bismuth magnesium oxide (Bi₂Mg₄O₉) in No. 165 by r2SCAN => κL along the highest-κ direction at 300 K (r2SCAN, BTE) 9.07 W/(m K)
Al₃InZnAs₄Se in No. 160, temperature: 300 by r2SCAN => κL along the highest-κ direction at 300 K (r2SCAN, BTE) 18.39 W/(m K), average lattice thermal conductivity κL at 300 K without isotope scattering (Boltzmann transport equation, r2SCAN) 15.46 W/(m K), four-phonon scattering fraction for heat-carrying modes at 300 K from the Boltzmann transport equation with r2SCAN 10.3 %, phonon mean free path at 50% cumulative lattice thermal conductivity at 300 K (BTE, r2SCAN) 106.9 nm, lattice thermal conductivity κa at 300 K from r2SCAN BTE calculations 18.39 W/(m K), lattice contribution to the thermal conductivity along b at 300 K (Boltzmann transport, r2SCAN meta-GGA) 18.39 W/(m K)
copper gold oxide (CuAu₃O₆) in No. 1, temperature: 300 by r2SCAN => κL along the highest-κ direction at 300 K (r2SCAN, BTE) 36.64 W/(m K), average lattice thermal conductivity κL at 300 K without isotope scattering (Boltzmann transport equation, r2SCAN) 27.93 W/(m K), four-phonon scattering fraction for heat-carrying modes at 300 K from the Boltzmann transport equation with r2SCAN 4.2 %, phonon mean free path at 50% cumulative lattice thermal conductivity at 300 K (BTE, r2SCAN) 145.5 nm, lattice thermal conductivity κa at 300 K from r2SCAN BTE calculations 14.91 W/(m K), lattice contribution to the thermal conductivity along b at 300 K (Boltzmann transport, r2SCAN meta-GGA) 29.86 W/(m K)
PbNd3MgSb3O14 in R-3m, temperature: 300 by r2SCAN => κL along the highest-κ direction at 300 K (r2SCAN, BTE) 2.78 W/(m K), average lattice thermal conductivity κL at 300 K without isotope scattering (Boltzmann transport equation, r2SCAN) 2.74 W/(m K), four-phonon scattering fraction for heat-carrying modes at 300 K from the Boltzmann transport equation with r2SCAN 12.0 %, phonon mean free path at 50% cumulative lattice thermal conductivity at 300 K (BTE, r2SCAN) 14.0 nm, lattice thermal conductivity κa at 300 K from r2SCAN BTE calculations 2.78 W/(m K), lattice contribution to the thermal conductivity along b at 300 K (Boltzmann transport, r2SCAN meta-GGA) 2.78 W/(m K)
cesium barium phosphide (CsBaP) in No. 60, temperature: 300 by r2SCAN+rVV10 => κL along the highest-κ direction at 300 K (r2SCAN, BTE) 0.73 W/(m K), average lattice thermal conductivity κL at 300 K without isotope scattering (Boltzmann transport equation, r2SCAN) 0.61 W/(m K), four-phonon scattering fraction for heat-carrying modes at 300 K from the Boltzmann transport equation with r2SCAN 18.7 %, phonon mean free path at 50% cumulative lattice thermal conductivity at 300 K (BTE, r2SCAN) 9.8 nm, lattice thermal conductivity κa at 300 K from r2SCAN BTE calculations 0.52 W/(m K), lattice contribution to the thermal conductivity along b at 300 K (Boltzmann transport, r2SCAN meta-GGA) 0.58 W/(m K)
GaPO₄ in No. 82, temperature: 300 by r2SCAN+rVV10 => κL along the highest-κ direction at 300 K (r2SCAN, BTE) 6.84 W/(m K), average lattice thermal conductivity κL at 300 K without isotope scattering (Boltzmann transport equation, r2SCAN) 6.32 W/(m K), four-phonon scattering fraction for heat-carrying modes at 300 K from the Boltzmann transport equation with r2SCAN 50.8 %, phonon mean free path at 50% cumulative lattice thermal conductivity at 300 K (BTE, r2SCAN) 19.4 nm, lattice thermal conductivity κa at 300 K from r2SCAN BTE calculations 6.84 W/(m K), lattice contribution to the thermal conductivity along b at 300 K (Boltzmann transport, r2SCAN meta-GGA) 6.84 W/(m K)
BeSiF₆ in No. 148, temperature: 300 by r2SCAN => κL along the highest-κ direction at 300 K (r2SCAN, BTE) 5.81 W/(m K), average lattice thermal conductivity κL at 300 K without isotope scattering (Boltzmann transport equation, r2SCAN) 4.87 W/(m K), four-phonon scattering fraction for heat-carrying modes at 300 K from the Boltzmann transport equation with r2SCAN 12.3 %, phonon mean free path at 50% cumulative lattice thermal conductivity at 300 K (BTE, r2SCAN) 4.8 nm, lattice thermal conductivity κa at 300 K from r2SCAN BTE calculations 4.39 W/(m K), lattice contribution to the thermal conductivity along b at 300 K (Boltzmann transport, r2SCAN meta-GGA) 4.39 W/(m K)
spinel Co₂MgO₄, temperature: 300 by r2SCAN => κL along the highest-κ direction at 300 K (r2SCAN, BTE) 64.22 W/(m K), average lattice thermal conductivity κL at 300 K without isotope scattering (Boltzmann transport equation, r2SCAN) 64.98 W/(m K), four-phonon scattering fraction for heat-carrying modes at 300 K from the Boltzmann transport equation with r2SCAN 2.0 %, phonon mean free path at 50% cumulative lattice thermal conductivity at 300 K (BTE, r2SCAN) 199.3 nm, lattice thermal conductivity κa at 300 K from r2SCAN BTE calculations 64.22 W/(m K), lattice contribution to the thermal conductivity along b at 300 K (Boltzmann transport, r2SCAN meta-GGA) 64.22 W/(m K)
thortveitite (Sc2Si2O7) in C2/m, temperature: 300 by r2SCAN => κL along the highest-κ direction at 300 K (r2SCAN, BTE) 10.90 W/(m K), average lattice thermal conductivity κL at 300 K without isotope scattering (Boltzmann transport equation, r2SCAN) 10.08 W/(m K), four-phonon scattering fraction for heat-carrying modes at 300 K from the Boltzmann transport equation with r2SCAN 12.7 %, phonon mean free path at 50% cumulative lattice thermal conductivity at 300 K (BTE, r2SCAN) 45.7 nm, lattice thermal conductivity κa at 300 K from r2SCAN BTE calculations 9.95 W/(m K), lattice contribution to the thermal conductivity along b at 300 K (Boltzmann transport, r2SCAN meta-GGA) 9.35 W/(m K); vs measured: thermal conductivity 9.3 W/(m K) (polycrystal, 295 K, steady-state thermoreflectance)
Cs2Rb2KTlCd2Ga2Se8 in P21, temperature: 300 by r2SCAN => κL along the highest-κ direction at 300 K (r2SCAN, BTE) 0.32 W/(m K), average lattice thermal conductivity κL at 300 K without isotope scattering (Boltzmann transport equation, r2SCAN) 0.24 W/(m K), four-phonon scattering fraction for heat-carrying modes at 300 K from the Boltzmann transport equation with r2SCAN 18.0 %, phonon mean free path at 50% cumulative lattice thermal conductivity at 300 K (BTE, r2SCAN) 6.5 nm, lattice thermal conductivity κa at 300 K from r2SCAN BTE calculations 0.18 W/(m K), lattice contribution to the thermal conductivity along b at 300 K (Boltzmann transport, r2SCAN meta-GGA) 0.32 W/(m K)
NaAgIn2Se4 in P2/m by r2SCAN+rVV10 => κL along the highest-κ direction at 300 K (r2SCAN, BTE) 1.09 W/(m K)
wurtzite CdSe in P63mc, temperature: 300 by r2SCAN => κL along the highest-κ direction at 300 K (r2SCAN, BTE) 7.29 W/(m K), average lattice thermal conductivity κL at 300 K without isotope scattering (Boltzmann transport equation, r2SCAN) 6.84 W/(m K), Γ_4ph/Γ_total of heat-carrying phonons (r2SCAN, 300 K) 39 %, phonon mean free path at 50% cumulative lattice thermal conductivity at 300 K (BTE, r2SCAN) 122.0 nm, lattice thermal conductivity κa at 300 K from r2SCAN BTE calculations 6.43 W/(m K), lattice contribution to the thermal conductivity along b at 300 K (Boltzmann transport, r2SCAN meta-GGA) 6.43 W/(m K); vs measured: thermal conductivity 6.2 W/(m K) (hexagonal, point group 6mm, single crystal, in the basal plane, 293 K)
Cs4Zn2SnGeTe8 in Cc, temperature: 300 by r2SCAN+rVV10 => κL along the highest-κ direction at 300 K (r2SCAN, BTE) 0.32 W/(m K), average lattice thermal conductivity κL at 300 K without isotope scattering (Boltzmann transport equation, r2SCAN) 0.27 W/(m K), four-phonon scattering fraction for heat-carrying modes at 300 K from the Boltzmann transport equation with r2SCAN 20.1 %, phonon mean free path at 50% cumulative lattice thermal conductivity at 300 K (BTE, r2SCAN) 12.3 nm, lattice thermal conductivity κa at 300 K from r2SCAN BTE calculations 0.31 W/(m K), lattice contribution to the thermal conductivity along b at 300 K (Boltzmann transport, r2SCAN meta-GGA) 0.32 W/(m K)
CsInSi7Te12 in P1, temperature: 300 by r2SCAN => κL along the highest-κ direction at 300 K (r2SCAN, BTE) 0.19 W/(m K), average lattice thermal conductivity κL at 300 K without isotope scattering (Boltzmann transport equation, r2SCAN) 0.17 W/(m K), four-phonon scattering fraction for heat-carrying modes at 300 K from the Boltzmann transport equation with r2SCAN 31.8 %, phonon mean free path at 50% cumulative lattice thermal conductivity at 300 K (BTE, r2SCAN) 6.8 nm, lattice thermal conductivity κa at 300 K from r2SCAN BTE calculations 0.16 W/(m K), lattice contribution to the thermal conductivity along b at 300 K (Boltzmann transport, r2SCAN meta-GGA) 0.18 W/(m K)
cesium mercury aluminum telluride (CsHgAlTe₃) in No. 15, temperature: 300 by r2SCAN => κL along the highest-κ direction at 300 K (r2SCAN, BTE) 0.42 W/(m K), average lattice thermal conductivity κL at 300 K without isotope scattering (Boltzmann transport equation, r2SCAN) 0.33 W/(m K), four-phonon scattering fraction for heat-carrying modes at 300 K from the Boltzmann transport equation with r2SCAN 20.6 %, phonon mean free path at 50% cumulative lattice thermal conductivity at 300 K (BTE, r2SCAN) 5.1 nm, lattice thermal conductivity κa at 300 K from r2SCAN BTE calculations 0.40 W/(m K), lattice contribution to the thermal conductivity along b at 300 K (Boltzmann transport, r2SCAN meta-GGA) 0.42 W/(m K)
lead zinc oxide (PbZnO₂) in No. 46 by r2SCAN => κL along the highest-κ direction at 300 K (r2SCAN, BTE) 2.29 W/(m K)
Sn₅TeS₄ in No. 62 by r2SCAN => κL along the highest-κ direction at 300 K (r2SCAN, BTE) 1.79 W/(m K), average lattice thermal conductivity κL at 300 K without isotope scattering (Boltzmann transport equation, r2SCAN) 1.17 W/(m K), four-phonon scattering fraction for heat-carrying modes at 300 K from the Boltzmann transport equation with r2SCAN 9.2 %, phonon mean free path at 50% cumulative lattice thermal conductivity at 300 K (BTE, r2SCAN) 19.9 nm, lattice thermal conductivity κa at 300 K from r2SCAN BTE calculations 0.56 W/(m K), lattice contribution to the thermal conductivity along b at 300 K (Boltzmann transport, r2SCAN meta-GGA) 1.79 W/(m K)
yttrium iridium oxide (Y₂IrO₆) in No. 14, temperature: 300, grain: 50 by r2SCAN (remark: without scattering by spins) => κL along the highest-κ direction at 300 K (r2SCAN, BTE) 4.83 W/(m K), average lattice thermal conductivity κL at 300 K without isotope scattering (Boltzmann transport equation, r2SCAN) 3.73 W/(m K), lattice thermal conductivity κa at 300 K from r2SCAN BTE calculations 4.00 W/(m K), lattice contribution to the thermal conductivity along b at 300 K (Boltzmann transport, r2SCAN meta-GGA) 4.83 W/(m K), c-axis κ_lat at 300 K from first-principles Boltzmann transport (r²SCAN) 2.59 W/(m K)
NaLiMgSiS4 in Pc, temperature: 300 by r2SCAN+rVV10 => κL along the highest-κ direction at 300 K (r2SCAN, BTE) 3.09 W/(m K), average lattice thermal conductivity κL at 300 K without isotope scattering (Boltzmann transport equation, r2SCAN) 2.29 W/(m K), four-phonon scattering fraction for heat-carrying modes at 300 K from the Boltzmann transport equation with r2SCAN 18.0 %, phonon mean free path at 50% cumulative lattice thermal conductivity at 300 K (BTE, r2SCAN) 36.4 nm, lattice thermal conductivity κa at 300 K from r2SCAN BTE calculations 1.96 W/(m K), lattice contribution to the thermal conductivity along b at 300 K (Boltzmann transport, r2SCAN meta-GGA) 1.76 W/(m K)
orthorhombic SnS in No. 62, temperature: 300 by r2SCAN+rVV10 => κL along the highest-κ direction at 300 K (r2SCAN, BTE) 4.20 W/(m K), average lattice thermal conductivity κL at 300 K without isotope scattering (Boltzmann transport equation, r2SCAN) 2.52 W/(m K), four-phonon scattering fraction for heat-carrying modes at 300 K from the Boltzmann transport equation with r2SCAN 10.2 %, phonon mean free path at 50% cumulative lattice thermal conductivity at 300 K (BTE, r2SCAN) 12.7 nm, lattice thermal conductivity κa at 300 K from r2SCAN BTE calculations 1.43 W/(m K), lattice contribution to the thermal conductivity along b at 300 K (Boltzmann transport, r2SCAN meta-GGA) 4.20 W/(m K); vs measured: thermal conductivity 3.03 W/(m K) (single crystal, 298 K, lattice part, before Se alloying)
alpha-CdP₂ by r2SCAN => κL along the highest-κ direction at 300 K (r2SCAN, BTE) 10.04 W/(m K)
Be3SiAs2Te2 in I-42d by r2SCAN+rVV10 => κL along the highest-κ direction at 300 K (r2SCAN, BTE) 27.23 W/(m K)
copper beryllium telluride (Cu₂Be₁₃Te₁₄) in No. 6, temperature: 300 by r2SCAN => κL along the highest-κ direction at 300 K (r2SCAN, BTE) 10.89 W/(m K), average lattice thermal conductivity κL at 300 K without isotope scattering (Boltzmann transport equation, r2SCAN) 9.65 W/(m K), four-phonon scattering fraction for heat-carrying modes at 300 K from the Boltzmann transport equation with r2SCAN 14.0 %, phonon mean free path at 50% cumulative lattice thermal conductivity at 300 K (BTE, r2SCAN) 44.5 nm, lattice thermal conductivity κa at 300 K from r2SCAN BTE calculations 10.89 W/(m K), lattice contribution to the thermal conductivity along b at 300 K (Boltzmann transport, r2SCAN meta-GGA) 10.38 W/(m K)
scandium rhodium oxide (Sc₃RhO₆) in No. 148, temperature: 300 by r2SCAN => κL along the highest-κ direction at 300 K (r2SCAN, BTE) 16.71 W/(m K), average lattice thermal conductivity κL at 300 K without isotope scattering (Boltzmann transport equation, r2SCAN) 16.35 W/(m K), four-phonon scattering fraction for heat-carrying modes at 300 K from the Boltzmann transport equation with r2SCAN 2.4 %, phonon mean free path at 50% cumulative lattice thermal conductivity at 300 K (BTE, r2SCAN) 71.9 nm, lattice thermal conductivity κa at 300 K from r2SCAN BTE calculations 16.71 W/(m K), lattice contribution to the thermal conductivity along b at 300 K (Boltzmann transport, r2SCAN meta-GGA) 16.71 W/(m K)
TiCu₃Te₃I in No. 160, temperature: 300 by r2SCAN+rVV10 => κL along the highest-κ direction at 300 K (r2SCAN, BTE) 3.72 W/(m K), average lattice thermal conductivity κL at 300 K without isotope scattering (Boltzmann transport equation, r2SCAN) 3.30 W/(m K), four-phonon scattering fraction for heat-carrying modes at 300 K from the Boltzmann transport equation with r2SCAN 10.3 %, phonon mean free path at 50% cumulative lattice thermal conductivity at 300 K (BTE, r2SCAN) 58.7 nm, lattice thermal conductivity κa at 300 K from r2SCAN BTE calculations 3.03 W/(m K), lattice contribution to the thermal conductivity along b at 300 K (Boltzmann transport, r2SCAN meta-GGA) 3.03 W/(m K)
Ba4SrCo2N4 in P21/c, temperature: 300 by r2SCAN (remark: without scattering by spins) => κL along the highest-κ direction at 300 K (r2SCAN, BTE) 0.96 W/(m K), average lattice thermal conductivity κL at 300 K without isotope scattering (Boltzmann transport equation, r2SCAN) 0.82 W/(m K), lattice thermal conductivity κa at 300 K from r2SCAN BTE calculations 0.83 W/(m K), lattice contribution to the thermal conductivity along b at 300 K (Boltzmann transport, r2SCAN meta-GGA) 0.67 W/(m K), c-axis κ_lat at 300 K from first-principles Boltzmann transport (r²SCAN) 0.96 W/(m K)
indium sulfide (In₆S₇) in No. 11 by r2SCAN => κL along the highest-κ direction at 300 K (r2SCAN, BTE) 1.03 W/(m K)
calcite (CaCO₃), temperature: 300 by r2SCAN => κL along the highest-κ direction at 300 K (r2SCAN, BTE) 2.94 W/(m K), average lattice thermal conductivity κL at 300 K without isotope scattering (Boltzmann transport equation, r2SCAN) 2.80 W/(m K), four-phonon scattering fraction for heat-carrying modes at 300 K from the Boltzmann transport equation with r2SCAN 37.0 %, phonon mean free path at 50% cumulative lattice thermal conductivity at 300 K (BTE, r2SCAN) 3.3 nm, lattice thermal conductivity κa at 300 K from r2SCAN BTE calculations 2.72 W/(m K), lattice contribution to the thermal conductivity along b at 300 K (Boltzmann transport, r2SCAN meta-GGA) 2.72 W/(m K); vs measured: thermal conductivity 4.3 W/(m K) (single crystal, in the basal plane, 273 K)
magnesium nitride (Mg₃N₂) in No. 194, temperature: 300 by r2SCAN => κL along the highest-κ direction at 300 K (r2SCAN, BTE) 15.01 W/(m K), average lattice thermal conductivity κL at 300 K without isotope scattering (Boltzmann transport equation, r2SCAN) 11.96 W/(m K), four-phonon scattering fraction for heat-carrying modes at 300 K from the Boltzmann transport equation with r2SCAN 4.3 %, phonon mean free path at 50% cumulative lattice thermal conductivity at 300 K (BTE, r2SCAN) 19.1 nm, lattice thermal conductivity κa at 300 K from r2SCAN BTE calculations 10.09 W/(m K), lattice contribution to the thermal conductivity along b at 300 K (Boltzmann transport, r2SCAN meta-GGA) 10.09 W/(m K)
β-B2O3 in Cmc21, temperature: 300 by r2SCAN => κL along the highest-κ direction at 300 K (r2SCAN, BTE) 117.39 W/(m K), average lattice thermal conductivity κL at 300 K without isotope scattering (Boltzmann transport equation, r2SCAN) 112.50 W/(m K), four-phonon scattering fraction for heat-carrying modes at 300 K from the Boltzmann transport equation with r2SCAN 2.2 %, phonon mean free path at 50% cumulative lattice thermal conductivity at 300 K (BTE, r2SCAN) 163.0 nm, lattice thermal conductivity κa at 300 K from r2SCAN BTE calculations 117.39 W/(m K), lattice contribution to the thermal conductivity along b at 300 K (Boltzmann transport, r2SCAN meta-GGA) 98.46 W/(m K); vs measured: B2O3 (amorphous): thermal conductivity 0.58 W/(m K) (300 K)
Be₂PN₃ in No. 9, temperature: 300 by r2SCAN => κL along the highest-κ direction at 300 K (r2SCAN, BTE) 160.73 W/(m K), average lattice thermal conductivity κL at 300 K without isotope scattering (Boltzmann transport equation, r2SCAN) 137.21 W/(m K), four-phonon scattering fraction for heat-carrying modes at 300 K from the Boltzmann transport equation with r2SCAN 2.4 %, phonon mean free path at 50% cumulative lattice thermal conductivity at 300 K (BTE, r2SCAN) 168.6 nm, lattice thermal conductivity κa at 300 K from r2SCAN BTE calculations 136.57 W/(m K), lattice contribution to the thermal conductivity along b at 300 K (Boltzmann transport, r2SCAN meta-GGA) 119.97 W/(m K)
BeSiAs₂ in No. 115, temperature: 300 by r2SCAN => κL along the highest-κ direction at 300 K (r2SCAN, BTE) 173.28 W/(m K), average lattice thermal conductivity κL at 300 K without isotope scattering (Boltzmann transport equation, r2SCAN) 159.97 W/(m K), four-phonon scattering fraction for heat-carrying modes at 300 K from the Boltzmann transport equation with r2SCAN 16.9 %, phonon mean free path at 50% cumulative lattice thermal conductivity at 300 K (BTE, r2SCAN) 366.0 nm, lattice thermal conductivity κa at 300 K from r2SCAN BTE calculations 173.28 W/(m K), lattice contribution to the thermal conductivity along b at 300 K (Boltzmann transport, r2SCAN meta-GGA) 173.28 W/(m K)